Simulation summary

A Cd dopant on a Bi site in cubic BiMg₃ (Pm3̄m, cubic) (x_Cd = 25%) was studied in PBE, where its density of states N(E) averaged over approximately E_F ± 0.4 eV equals 0.416 states/eV per atom.
The (0001) surface of hcp Zn (P63/mmc) (7.0 Å film) was studied in PBEsol, where its E_vac − E_F equals 4.35 eV. In the lab, it shows a work function of 4.4 eV (single crystal, (0001) face, photoemission).
A neutral Ca vacancy in hexagonal In₂Ca (P6₃/mmc, hexagonal) (In-rich environment, 36 atoms per supercell) was studied in TPSS (remark: doubtful: it includes the strain energy of another functional's geometry), where its formation enthalpy equals 0.53 eV.
A neutral P vacancy in trigonal Cd₂PI (P3m1, trigonal) (36-atom supercell, elemental reference states) was studied in PBE (remark: doubtful), where its formation enthalpy equals 0.68 eV.
Within PBEsol, a neutral interstitial F atom in CuPt-ordered GaP₀.₅As₀.₅ (supercell of 28 atoms) is found to have a largest displacement magnitude among host-lattice atoms of 0.127 Å.
A neutral interstitial F atom in monoclinic Ga₅AlAs₆ (Cm, monoclinic) (36-atom supercell, elemental reference states) was studied in SevenNet-l3i5 (machine-learned potential), where its formation enthalpy equals -2.50 eV.
Within RPBE, the (001) B1 calcium selenide surface (17.9 Å slab) is found to have an ionization potential (IP) of 4.59 eV.
Neutral antisite W on the Si sublattice (site 3 of 4) in monoclinic ordered W₀.₇₅Mo₀.₂₅Si₂ (P2/m, monoclinic) (supercell of 24 atoms) was studied in PBEsol, where its density of states N(E) averaged over approximately E_F ± 0.4 eV equals 0.334 states/eV per atom.
the (100) tetragonal InSc₂YN₄ surface (I4̄m2, tetragonal) (9.3 Å slab) was studied in PW91, where its calculated bandgap equals 1.02 eV.
Within PET-MAD-S 1.6 (machine-learned potential), the (100) tetragonal In₂CuPS₂ surface (I4̄m2, tetragonal) (6.0 Å slab) is found to have a γ_surf of 0.72 J m⁻².
orthorhombic ordered Ga₀.₂Al₀.₈Sb (Imm2, orthorhombic) was studied in HSE06@PBE, where its calculated minimum direct band gap equals 1.697 eV. Experiment gives Ga0.2Al0.8Sb (alloy, F-43m) a band gap of 1.49 eV (300 K, cast ingot, p-type 8.6e17 to 2.8e18 cm-3, optical).
A W dopant on a Ti site in hexagonal ordered Hf₀.₅Ti₀.₅N (P6̄m2, hexagonal) (substitution level 1/9) was studied in r2SCAN, where its substitution energy E_sub equals 3.18 eV.
the (100) tetragonal AlIn₂As₃ surface (I4̄m2, tetragonal) (8.5 Å slab) was studied in PBEsol, where its E_vac − E_CBM equals 4.07 eV.
the (001) orthorhombic barium monosilicide surface (Cmcm, orthorhombic) (8.2 Å slab) was studied in MACE-MPA-0 (machine-learned potential), where its γ_surf equals 0.47 J m⁻².
cubic Bi₃Fe₄V₄Sb (P4̄3m, cubic) was studied in r2SCAN, where its density equals 9.725 g/cm3, its average nearest-neighbour interatomic distance equals 2.524 Å, its length of lattice vector a equals 5.856 Å, its mean bond length at the Sb site for 4-fold coordination equals 2.500 Å and its mean bond length at the Bi site for 4-fold coordination equals 2.547 Å.
monoclinic Ga₂ScYN₄ (P2/m, monoclinic) was studied in GW (G0W0@PBE), where its calculated bandgap equals 2.26 eV.
A two-dimensional structure of Sc₆Se₃Te₄S₂ was studied in PBE (remark: doubtful), where its E_vac − E_CBM equals 4.80 eV.
Within PET-OMat-S+D3(BJ) (machine-learned potential), a two-dimensional structure of trigonal platinum disulfide (P3̄m1, trigonal) (1-layer-thick film) is found to have a cleavage energy of 0.60 J m⁻².
monoclinic Mo₄Nb₂Ti (Cm, monoclinic) was studied in WC, where its density of states N(E) averaged over approximately E_F ± 0.4 eV equals 0.834 states/eV per atom.
A neutral B vacancy (site 2 of 3) in MoB2 (P63/mmc) (48-atom cell) was studied in rev-vdW-DF2, where its density of states N(E) averaged over approximately E_F ± 0.4 eV equals 0.298 states/eV per atom.
Within LDA, the (100) monoclinic AlSc₅N₆ surface (C2/m, monoclinic) (20.1 Å slab) is found to have an ionization potential (IP) of 3.77 eV.
Within SevenNet-0 (machine-learned potential), monoclinic ordered Cs₁.₅K₀.₅PbO₃ (Pm, monoclinic) (remark: doubtful: the cell and its end members may not have kept one structure) is found to have an enthalpy of mixing ΔH_mix from the Cmcm end members Cs₂PbO₃ and K₂PbO₃ of 2.666 meV atom⁻¹.
AlB2-type titanium diboride (P6/mmm, hexagonal) was studied in PBEsol, where its length of lattice vector a equals 3.017 Å, its c lattice constant equals 3.185 Å, its density equals 4.595 g/cm3, its average nearest-neighbour interatomic distance equals 1.948 Å and its shortest interatomic distance equals 1.742 Å. Experimentally, it has a = 3.03, c = 3.229 Å (hexagonal) and a density of 4.48 g/cm³ (fiber).
the (100) orthorhombic GaB₂N₃ surface (Imm2, orthorhombic) (5.4 Å slab) was studied in PBEsol, where its E_vac − E_CBM equals 3.57 eV.
Within rev-vdW-DF2, trigonal SnScGeSbSe₅ (P3m1, trigonal) is found to have an electron effective mass of 0.57 mₑ.
Within revTPSS, a neutral Bi vacancy in a sheet of BiSbSe₃ (supercell of 35 atoms) (remark: doubtful) is found to have an E_vac − E_F of 5.65 eV.
A neutral interstitial O atom in hexagonal zirconium nitride (P6₃/mmc, hexagonal) (supercell of 36 atoms) was studied in PBEsol, where its largest displacement magnitude among host-lattice atoms equals 0.264 Å.
Within MACE-MPA-0 (machine-learned potential), PtPdSi2 (P21/m) is found to have a V/N of 15.0 Å³/atom.
monoclinic HfGeSi₄N₈ (Pm, monoclinic) was studied in PET-OMat-S+D3(BJ) (machine-learned potential), where its maximum phonon frequency at Γ (simulation cell) equals 1073 cm^-1.
Neutral antisite S on the Ga sublattice (site 3 of 4) in trigonal ordered GaTe₀.₂₅Se₀.₅S₀.₂₅ (P3m1, trigonal) (32-atom supercell, elemental reference states) was studied in r2SCAN+D3(BJ) (remark: doubtful), where its formation enthalpy equals 2.31 eV.
cubic Au₃Ag (Pm3̄m, cubic) was studied in PBE, where its density of states N(E) averaged over approximately E_F ± 0.4 eV equals 0.278 states/eV per atom, its G_H equals 19.04 GPa, its VRH Young's modulus equals 54.09 GPa and its alloy formation energy referenced to the Fm3̄m phases of silver and gold equals -44.19 meV atom⁻¹.
Within PBEsol, a Ga dopant on a Si site (5-fold site) in tetragonal CoThSi₃ (I4mm, tetragonal) (substitution level 1/15) is found to have a density of states N(E) averaged over approximately E_F ± 0.4 eV of 0.398 states/eV per atom.